{"formula": "ilmenite-type LiNbO3", "sg": "R-3", "case": "Ta substituting for Li, 1 in 8", "xc": "M05-2X", "remark": "doubtful", "computed max. energy gap near EF [eV]": 4.014, "lab value": "undoped LiNbO3 (R3c): band gap 4.0 eV (approximate)"}
{"formula": "AgHg2TlS4", "sg": "I-42m", "xc": "HSE06 hybrid DFT", "computed max. energy gap near EF [eV]": 0.362, "computed occupied-unoccupied gap [eV]": 0.362}
{"formula": "ordered Mg0.25Cd0.25Zn0.5Se", "sg": "P3m1", "case": "neutral Zn self-interstitial, 32-atom cell", "xc": "r2SCAN meta-GGA", "computed max. energy gap near EF [eV]": 0.537, "computed occupied-unoccupied gap [eV]": 0.537}
{"formula": "La2GeBr2", "sg": "P-3m1", "case": "neutral Br-on-La antisite defect, 35-atom cell", "xc": "GW (G0W0 from r²SCAN)", "computed max. energy gap near EF [eV]": 0.628, "computed occupied-unoccupied gap [eV]": 0.628}
{"formula": "hexagonal perovskite Ba5Ta4O15", "case": "Cu incorporated on the Ta sublattice (3-fold site), 1 in 4", "xc": "mTASK", "computed max. energy gap near EF [eV]": 3.422, "computed occupied-unoccupied gap [eV]": 0.698, "lab value": "undoped Ba5Ta4O15 (P-3m1): band gap 3.98 eV (powder, UV-vis diffuse reflectance)"}
{"formula": "NaCN phase III", "case": "P incorporated on the N sublattice, 1 in 16", "xc": "r²SCAN0", "remark": "doubtful: the cell isn't fully relaxed", "computed max. energy gap near EF [eV]": 6.060, "computed occupied-unoccupied gap [eV]": 6.060}
{"formula": "Mg3Cd3S2Se4", "sg": "P3m1", "case": "Br incorporated on the S sublattice (next to 4 Mg), 1 in 8", "xc": "HSE06 hybrid DFT", "computed max. energy gap near EF [eV]": 1.764, "computed occupied-unoccupied gap [eV]": 0.000}
{"formula": "AsP3", "sg": "R3", "xc": "RS-DDH", "computed max. energy gap near EF [eV]": 1.607, "computed occupied-unoccupied gap [eV]": 1.607}
{"formula": "beta-HgS", "sg": "F-43m", "case": "Pt incorporated on the Hg sublattice, 1 in 16", "xc": "HSE06 hybrid DFT", "remark": "doubtful: a hybrid seldom loses a moment, so this one has probably kept a false state from its start", "computed max. energy gap near EF [eV]": 0.453, "computed occupied-unoccupied gap [eV]": 0.000, "total magnetization of the cell [μ_B]": 0.000, "highest spin moment of any atom [μ_B]": 0.000, "lab value": "HgS (F-43m): optical gap 0.54 eV (film, absorption edge from transmission and reflection)"}
{"formula": "W3MoS2Se6", "sg": "P-6m2", "case": "As substituting for S, 1 in 6", "xc": "HSE06+D3(BJ)", "computed max. energy gap near EF [eV]": 0.386, "computed occupied-unoccupied gap [eV]": 0.000}
{"formula": "NaO", "sg": "P63/mmc", "case": "S incorporated on the O sublattice, 1 in 16", "xc": "GGA-PBEsol", "computed max. energy gap near EF [eV]": 1.608, "computed occupied-unoccupied gap [eV]": 1.608}
{"formula": "Cs2AcYS4", "sg": "P2/m", "case": "Br incorporated on the S sublattice (next to 2 Ac and 1 Y), 1 in 16", "xc": "HSE06 hybrid DFT", "computed max. energy gap near EF [eV]": 3.197, "computed occupied-unoccupied gap [eV]": 0.000}
{"formula": "Cs3As", "sg": "P63cm", "case": "neutral Cs-site vacancy (next to 3 As and 9 Cs), 24-atom cell", "xc": "r²SCAN+rVV10", "computed max. energy gap near EF [eV]": 0.445, "computed occupied-unoccupied gap [eV]": 0.000}
{"formula": "La2ZnPtO6", "sg": "R-3", "case": "neutral La-site vacancy, 30-atom cell", "xc": "r²SCAN+rVV10", "computed max. energy gap near EF [eV]": 1.800, "computed occupied-unoccupied gap [eV]": 0.000}
{"formula": "wolframite-type InVO4", "sg": "P2/c", "case": "Hf incorporated on the vanadium sublattice, 1 in 4", "xc": "HSE06 hybrid DFT", "computed max. energy gap near EF [eV]": 1.870, "computed occupied-unoccupied gap [eV]": 1.870, "total magnetization of the cell [μ_B]": 1, "highest spin moment of any atom [μ_B]": 0.480}
{"formula": "CsCu3O2", "sg": "P-3m1", "xc": "SOGGA", "computed max. energy gap near EF [eV]": 1.440, "computed occupied-unoccupied gap [eV]": 1.440}
{"formula": "Al4NP2As", "sg": "Pmm2", "case": "Ge incorporated on the Al sublattice (site 2 of 4), 1 in 16", "xc": "HSE06 hybrid DFT", "computed max. energy gap near EF [eV]": 1.226, "computed occupied-unoccupied gap [eV]": 0.000}
{"formula": "AgPS4", "sg": "P-1", "case": "neutral Ag vacancy (site 2 of 2), 36-atom cell", "xc": "r²SCAN+D3(BJ)", "computed max. energy gap near EF [eV]": 0.864, "computed occupied-unoccupied gap [eV]": 0.545}
{"formula": "β-As2Te3", "sg": "R-3m", "case": "P substituting for As, 1 in 14", "xc": "HSE06+D3(BJ)", "computed max. energy gap near EF [eV]": 0.289, "computed occupied-unoccupied gap [eV]": 0.289, "lab value": "undoped As2Te3 (C2/m): band gap 1.0 eV (298 K)"}
{"formula": "ordered Ge0.125Si0.875", "sg": "C2/m", "xc": "DFT-LDA", "computed max. energy gap near EF [eV]": 0.334, "computed occupied-unoccupied gap [eV]": 0.334}
{"formula": "Sr2Bi2O5", "sg": "Pnma", "case": "Sb incorporated on the Bi sublattice (site 1 of 2), 1 in 8", "xc": "HSEsol", "computed max. energy gap near EF [eV]": 3.001, "computed occupied-unoccupied gap [eV]": 3.001}
{"formula": "ordered Mg0.5Cd0.5S0.5Se0.5", "sg": "P3m1", "case": "neutral Cd-site vacancy (site 1 of 3), 48-atom cell", "xc": "TASK", "computed max. energy gap near EF [eV]": 3.056, "computed occupied-unoccupied gap [eV]": 0.000}
{"formula": "RbAgHgSe2", "sg": "C2/m", "case": "Ni incorporated on the Ag sublattice, 1 in 6", "xc": "HSE06 hybrid DFT", "remark": "doubtful", "computed max. energy gap near EF [eV]": 0.723}
{"formula": "high-pressure hexagonal Li2CO3", "case": "neutral C-site vacancy, 36-atom cell", "xc": "BLYP", "computed max. energy gap near EF [eV]": 3.114, "computed occupied-unoccupied gap [eV]": 3.114, "lab value": "undoped Li2CO3 (C2/c): optical gap 7.5 eV (roughly, between 7.1 and 7.6 eV by the onset's assumed shape, at 295 K, by reflection electron energy loss spectroscopy)"}
{"formula": "TiSn3S8", "sg": "P3m1", "case": "P incorporated on the S sublattice (site 6 of 8), 1 in 24", "xc": "MS0", "remark": "doubtful: the moment doesn't fit the electron count, so bands are partly filled on this k-mesh", "computed max. energy gap near EF [eV]": 0.455, "computed occupied-unoccupied gap [eV]": 0.000}
{"formula": "BeZnSeTe", "sg": "Pmm2", "case": "neutral Te self-interstitial, 32-atom cell", "xc": "GGA-PBEsol", "computed max. energy gap near EF [eV]": 1.373, "computed occupied-unoccupied gap [eV]": 1.373}
{"formula": "CaMoO4", "sg": "I41/amd", "case": "neutral Mo vacancy, 48-atom cell", "xc": "HSE06 hybrid DFT", "computed max. energy gap near EF [eV]": 2.769, "computed occupied-unoccupied gap [eV]": 2.769, "total magnetization of the cell [μ_B]": 6, "highest spin moment of any atom [μ_B]": 1.428, "lab value": "undoped CaMoO4 (I41/a): band gap 4.76 eV (single crystal, optical absorption edge)"}
{"formula": "CoVO4", "sg": "C2/m", "xc": "DD-r²SCANH", "computed max. energy gap near EF [eV]": 2.892, "computed occupied-unoccupied gap [eV]": 2.892}
{"formula": "ThPdPb", "sg": "F-43m", "case": "neutral Pd vacancy, 24-atom cell", "xc": "B3LYP+SOC", "computed max. energy gap near EF [eV]": 0.447, "computed occupied-unoccupied gap [eV]": 0.447}
{"formula": "In3PAs2", "sg": "P3m1", "xc": "HSE06 hybrid DFT", "computed max. energy gap near EF [eV]": 0.664, "computed occupied-unoccupied gap [eV]": 0.664, "lab value": "In3PAs2 (alloy, F-43m): band gap 0.7 eV (0 K, transmission edge and photoluminescence)"}
{"formula": "CsKMgPb", "sg": "Ama2", "xc": "GW (G0W0 from r²SCAN)", "computed max. energy gap near EF [eV]": 0.251, "computed occupied-unoccupied gap [eV]": 0.251}
{"formula": "Mg2ZrO4", "sg": "Fd-3m", "case": "neutral Mg-site vacancy, 28-atom cell", "xc": "HSE06 hybrid DFT", "computed max. energy gap near EF [eV]": 4.194, "computed occupied-unoccupied gap [eV]": 0.808, "total magnetization of the cell [μ_B]": 2, "highest spin moment of any atom [μ_B]": 0.457}